Computed values

With r2SCAN+U, we obtain for Y2W3O12 (C2/c) a volume of 13.5 Å³ per atom.
Calculations on BaIrSn2 (Cmcm) with rev-vdW-DF2 yield a volume of 26.4 Å³ per atom.
With r2SCAN, we obtain for Ti5C4N (C2/m) a volume of 10.0 Å³ per atom.
As measured, InBO3 (R-3c) has a volume of 10.36 Å³/atom (296 K, diffraction). Calculations on InBO3 (R32) with r2SCAN yield a volume of 10.7 Å³ per atom.